Compound	Symmetry	Case	Method	Remark	Result	measured
tetragonal Na2Ca2V3O10	#139	-	DFT (r2SCAN)	-	maximum site-projected spin moment 0.250 Bohr magnetons	-
orthorhombic Mo2P3F3	#65	-	DFT-PBE	-	E_form -0.84 eV per atom	-
monoclinic TiPtNi2Si4	#6	+1.5% [001] uniaxial strain	DFT-PBEsol	-	density of states within about 0.2 eV of the Fermi energy 0.495 states/eV per atom; strain energy per atom 1.263 meV per atom; stress along the uniaxial loading direction (positive for tension) 2.027 GPa	-
MgTe	P63/mmc	at 4 GPa	GW (G0W0 from PBE)	-	calculated band gap E_g 1.69 eV	MgTe (F-43m) at ambient pressure: band gap 3.5 eV (quoted in the Experimental column of Table 1)
hexagonal tungsten monocarbide	-	-	DFT-PBE	-	cell volume per atom 10.6 A^3/atom	volume 10.38 Å³/atom (300 K, diffraction)
cubic Zr4CN3	#221	-	PET-MAD-S 1.6 (machine-learned potential)	-	bulk modulus B 209 GPa	-
hexagonal MnSe (manganese monoselenide)	#194	pressurized to 16 GPa	DFT (r2SCAN)	not the ground state; doubtful: it relaxed to a cell whose proportions differ from the given one's by over 8%	density of states within about 0.2 eV of the Fermi energy 0.507 states/eV per atom; mean Fermi velocity ⟨v_F⟩ 4.479 10⁵ m/s; near-E_F spin polarization 26.89 %; maximum site-projected spin moment 4.157 Bohr magnetons	-
trigonal Cd2Hg2S3Te	#156	-	PET-OMat-S (machine-learned potential)	-	elastic stiffness constant C44 11.96 GPa	-
cubic Na6CdI8	#225	-	DFT-PBEsol	-	m_e* 0.41 m_e	-
tetragonal ZrTiC2	#123	-	SevenNet-l3i5 (machine-learned potential)	-	cell volume per atom 11.8 A^3/atom	-
tetragonal Ca4BiI5	#139	-	PBE+D3(BJ)	-	cell volume per atom 40.8 A^3/atom	-
Cd2MgZnS4	P2221	-	PBE0@PBE	-	calculated band gap E_g 3.60 eV	-
cubic Cd2AgAl	#216	-	PET-MAD-S 1.6 (machine-learned potential)	without LO-TO splitting	highest phonon wavenumber at q = 0 (without LO–TO splitting) 164 1/cm	-
Al3B5N8	Imm2	at 4.5 GPa	vdW-DF-C09	-	m_e* 0.81 m_e	-
empressite (AgTe)	-	-	DFT-PBE	-	lattice constant a 20.10 Å; b-axis lattice constant 8.996 Å; c-axis length 4.840 Å; crystal density 7.149 g/cm³; mean NN distance 2.813 Å	a = 20.1, b = 8.882, c = 4.614 Å (diffraction, on the paper's own axes), density 7.51 g/cm³ (empressite, 298 K, specific gravity)
cubic Mn3InC	#221	opposite spins on successive (111) layers	DFT (r2SCAN)	-	density of states within about 0.4 eV of the Fermi energy 0.810 states/eV per atom; maximum site-projected spin moment 2.356 Bohr magnetons	-